Simulation summary

We ran r2SCAN meta-GGA on Ta2HfN2 (R-3m) and found that its bulk elastic modulus is 287 GPa. We ran r2SCAN meta-GGA on CuEu2LiSb2 (Pmma) and found that its bulk elastic modulus is 45 GPa. We ran DFT (PBE) on Mo2Pr2Si4C (Cmmm) and found that its bulk elastic modulus is 135 GPa. When half-Heusler TaCoSn (F-43m) is calculated with r2SCAN meta-GGA, the bulk elastic modulus is 180 GPa. We ran r2SCAN meta-GGA on GaNi2Ca2Si3 (Amm2) and found that its bulk elastic modulus is 90 GPa. We ran r2SCAN+rVV10 on Cu3TeS3I (R3m) and found that its bulk elastic modulus is 58 GPa. We ran r2SCAN+U on CrVO4-type TiPO4 (Cmcm) and found that its bulk elastic modulus is 106 GPa. In experiments on it, the bulk modulus is 72 GPa (single crystal, room-temperature X-ray diffraction under pressure). We ran r2SCAN meta-GGA on Gd2B3 (Cmcm) and found that its bulk elastic modulus is 87 GPa. We ran DFT (PBE) on IrCoYB2 (F222) and found that its bulk elastic modulus is 183 GPa. When In2Se2S (I41/amd) is calculated with r2SCAN+rVV10, the bulk elastic modulus is 50 GPa. When Be4GdB (P6/mmm) is calculated with r2SCAN meta-GGA, the bulk elastic modulus is 110 GPa. When Ba6O5(OH)2 (P1) is calculated with r2SCAN meta-GGA, the bulk elastic modulus is 65 GPa. When TeO3 (tellurium trioxide) (R-3) is calculated with r2SCAN+rVV10, the bulk elastic modulus is 57 GPa. When GaTb (Cmcm) is calculated with DFT (PBE), the bulk elastic modulus is 66 GPa. When Al3Cu2 (P-3m1) is calculated with r2SCAN meta-GGA, the bulk elastic modulus is 118 GPa. We ran r2SCAN meta-GGA on Ga7Li3 (R-3m) and found that its bulk elastic modulus is 48 GPa.